Simulation summary

Q: What does WC give for a sheet of BiSb3Se6 (biaxial strain ε_∥ = +1.5%)?
A: The calculated minimum direct energy gap is 0.855 eV.

Measurements on Sn3N4 (γ, spinel, Fd-3m) find a band gap of 1.55 eV.
Q: What does HSE06@PBE give for beta-Sn3N4 [P63/m]?
A: The calculated minimum direct energy gap is 1.301 eV.

Q: What does HSE06@PBE give for Hf3ZrO8 [P1]?
A: The calculated minimum direct energy gap is 6.378 eV.

As measured, unstrained AlSb (zincblende, F-43m) has a smallest direct gap of 2.4 eV.
Task: estimate the GW (G0W0 from PBE) result for AlSb (aluminum antimonide) (under biaxial strain of +1.5% in the (111) plane).
Answer: calculated minimum direct energy gap 1.890 eV

Q: What does r²SCAN give for PbZnSTe [R3m]?
A: The calculated minimum direct energy gap is 1.592 eV.

Q: What does HSE06 give for SiGe [Pmma]?
A: The calculated minimum direct energy gap is 1.016 eV.

Q: What does PBE+D2 give for Sn2OH2 [C2/m]?
A: The calculated minimum direct energy gap is 0.354 eV.

Task: estimate the HSE06 result for layered lithium cobalt oxide [R-3m].
Answer: calculated minimum direct energy gap 4.080 eV

Q: What does revPBE give for a sheet of Mo3SSe3Te2?
A: The calculated minimum direct energy gap is 1.413 eV.

When CaSe (Fm-3m) is measured, the smallest direct gap is 4.9 eV.
Q: What does PW91 give for rock-salt calcium selenide?
A: The calculated minimum direct energy gap is 3.014 eV.

In experiments on InP (F-43m), the band gap is 1.34 eV (298 K).
Task: estimate the HSE06 result for zinc-blende InP [F-43m].
Answer: calculated minimum direct energy gap 1.231 eV

In experiments on TiO2 (I41/amd), the smallest direct gap is 3.5 eV (anatase).
Q: What does PBE0+D3(BJ)-ATM give for anatase titanium dioxide?
A: The calculated minimum direct energy gap is 4.740 eV.

Q: What does revPBE give for Sc2In2GaN5 [R3m]?
A: The calculated minimum direct energy gap is 1.530 eV.

Q: What does GW (G0W0 from PBE) give for K2SnCl6 (potassium hexachlorostannate) [Fm-3m]?
A: The calculated minimum direct energy gap is 4.678 eV.

Task: estimate the PBE result for InAlMgO4 [R3m] ([11-20], [0001] shear strain component = +4.5%).
Answer: calculated minimum direct energy gap 2.649 eV

In the lab, unstrained BaF2 (fluorite, Fm-3m) shows a smallest direct gap of 11.0 eV (single crystal, Γ15-Γ1 interband transition, above exciton peak, reflection spectra).
Q: What does PBE give for BaF2 (barium fluoride) [Fm-3m] (lattice parameters set to SrF2 values)?
A: The calculated minimum direct energy gap is 7.654 eV.

Task: estimate the HSE06 result for a sheet of GeSnS2Se2 (biaxial strain ε_∥ = +2.4%).
Answer: calculated minimum direct energy gap 1.265 eV

Task: estimate the AM05 result for ZrGeSi2O8 [I-4] (under biaxial strain of +1.5% in the (001) plane, other dimensions fixed).
Answer: calculated minimum direct energy gap 2.050 eV

Q: What does HSE06 give for Mg2GeZnO4 [P4mm]?
A: The calculated minimum direct energy gap is 3.009 eV.

Task: estimate the HSE06@PBE result for KBiZr2O6 [P4/mmm].
Answer: calculated minimum direct energy gap 4.152 eV

Q: What does PBE+D3(BJ) give for WMoSe2Te2 [P3m1] (under biaxial strain of -1.5% in the (0001) plane, other dimensions fixed)?
A: The calculated minimum direct energy gap is 1.236 eV.

Q: What does GW (G0W0 from PBEsol) give for half-Heusler YNiBi [F-43m]?
A: The calculated minimum direct energy gap is 1.080 eV.

Task: estimate the GLLB-SC result for Mg2CdCaSe4 [Cm].
Answer: calculated minimum direct energy gap 3.720 eV

Task: estimate the PBE0@PBE result for CdZn3S3Se [Cm] (under biaxial strain of -0.8% in the (001) plane).
Answer: calculated minimum direct energy gap 3.203 eV

Q: What does PBEsol give for RuOS [Pmn2_1] (under biaxial strain of +1.6% in the (001) plane)?
A: The calculated minimum direct energy gap is 1.385 eV.

Task: estimate the HSE06@PBE result for a sheet of PbO (+0.5% biaxial strain in its plane).
Answer: calculated minimum direct energy gap 3.627 eV

Q: What does GLLB-SC give for Y4AsO4Cl [P2/m] (+1% uniaxial strain along [010], other dimensions held)?
A: The calculated minimum direct energy gap is 2.619 eV.

Task: estimate the PBE0 result for SnZnSSe [P-6m2].
Answer: calculated minimum direct energy gap 2.262 eV

As measured, LaAlO3 (R-3c) has a band gap of 5.6 eV (single crystal, optical measurement).
Q: What does HSE06@PBE give for cubic lanthanum aluminate [Pm-3m]?
A: The calculated minimum direct energy gap is 5.357 eV.

Task: estimate the rev-vdW-DF2 result for In3P2As [Pmm2] (+1% biaxial strain in the (001) plane) (remark: doubtful: the gap is so narrow that the bands may be crossed or inverted).
Answer: calculated minimum direct energy gap 0.017 eV

As measured, GaAs (zincblende, F-43m) at ambient pressure has a band gap of 1.4 eV.
Q: What does GW (G0W0 from PBE) give for wurtzite gallium arsenide (at p = 2 GPa)?
A: The calculated minimum direct energy gap is 1.079 eV.

Task: estimate the WC result for Cs4BiTaCl12 [R-3m].
Answer: calculated minimum direct energy gap 1.086 eV